compound & symmetry & functional & V/N [A^3/atom] & lab value \\
\hline
Ga2S3 & P63cm & r2SCAN+rVV10 & 27.8 & Ga2S3 (Cc): volume 21.34 Å³/atom (294 K, diffraction) \\
YO(OH) & I4/m & r²SCAN & 15.1 & - \\
Th$_{8}$Zn$_{5}$Ga$_{3}$Si$_{10}$ & P3m1 & r²SCAN & 20.9 & - \\
Pt$_{4}$Cu$_{5}$Zn & P4/m & r²SCAN & 13.2 & - \\
V$_{7}$S$_{8}$ & P-1 & r²SCAN & 16.4 & - \\
BiMg$_{7}$AlTe$_{7}$ & R3m & r2SCAN+rVV10 & 33.2 & - \\
NaZr2Nb2Ge2O & P4/nmm & r²SCAN & 18.1 & - \\
Ba$_{3}$HgTe$_{3}$ & P4/nmm & r2SCAN+rVV10 & 40.4 & - \\
Ag$_{16}$Al$_{8}$ReB$_{7}$Se$_{32}$ & P-4 & HSEsol & 21.6 & - \\
SnNb2AsO7F & Pc & r2SCAN+rVV10 & 13.6 & - \\
SnNbS$_{2}$ & P6$_{3}$/mmc & r2SCAN+rVV10 & 20.8 & volume 20.78 Å³/atom (diffraction) \\
Mg2HfZr4TiN8 & I4/mmm & r²SCAN & 11.3 & - \\
Cs2Li6Sb2Te & R-3m & r2SCAN+rVV10 & 28.4 & - \\
Ce$_{2}$SbO$_{2}$ & P-3m1 & r²SCAN & 21.0 & Ce2SbO2 (I4/mmm): volume 22.05 Å³/atom (diffraction) \\
Hf$_{2}$ZrO & Cc & r²SCAN & 17.4 & - \\
RhPt$_{2}$ & I4/mmm & r2SCAN+rVV10 & 14.8 & - \\